Computed values

rhombohedral Rb3K2AuSb2 in R-3m | r²SCAN+SOC | energy of formation -0.61 eV per atom
NiSi2P3 in Imm2, +3% uniaxial strain along [001] | LAK | density of states within about 0.2 eV of the Fermi level 0.190 states/eV per atom
Mg2Sn2Se3Te in Amm2 | rVV10 | volume 27.8 Å³ per atom
ZnCd4Se2Te3 in Cm | PET-MAD-S 1.6 (machine-learned potential) | shear modulus (Hill average) 15.83 GPa | Young's modulus (Hill average) 42.17 GPa | Poisson's ratio (Hill average) 0.332 | longitudinal speed of sound in a polycrystal 3.340 km/s | transverse speed of sound in a polycrystal 1.676 km/s | elastic Debye temperature 178.0 K
monoclinic Bi4In4Se8TeS3 in Pm | rev-vdW-DF2 | energy of formation -0.43 eV per atom
MgMn2Sn2O5 in Cm | PBEsol (remark: not the ground state) | volume 16.1 Å³ per atom
orthorhombic NbWCr4 in Pmma | PET-OMat-S (machine-learned potential) | bulk modulus 228 GPa
trigonal HgMg5Se4Te2 in P3m1 | DD-RSH-CAM | calculated smallest direct gap 1.733 eV
Co4Ge in C2/c | PBEsol | mean distance from the Co site to its 12 nearest neighbours 2.518 Å
Be2SnSiP4 in I-4 | PET-OMAD-S (machine-learned potential) | shear modulus (Hill average) 52.36 GPa | Young's modulus (Hill average) 129.9 GPa | elastic constant C11 134.4 GPa | elastic constant C12 57.23 GPa | elastic constant C13 58.33 GPa | elastic constant C33 132.8 GPa
In2BiS in R-3m | PBEsol (remark: without LO-TO splitting) | top optical phonon 128 cm⁻¹
NiNb2O6 in P-421m | HSE06 | volume 11.3 Å³ per atom [experiment: NiNb2O6 (Pbcn): volume 11.16 Å³/atom (diffraction)]
GeTi3O8 in P2/m | PBEsol | static permittivity 127.0
KAlSiO4 in I-4, -0.5% biaxial strain in the (001) plane | PBEsol | calculated band gap 4.73 eV
triclinic C7H5I2NO2 in P-1 | LDA (remark: doubtful) | mean electron mass 8.03 electron masses
cubic CrIr3 in Pm-3m, uniaxial strain ∥ [111]: -0.75% | LDA | calculated band gap 0.00 eV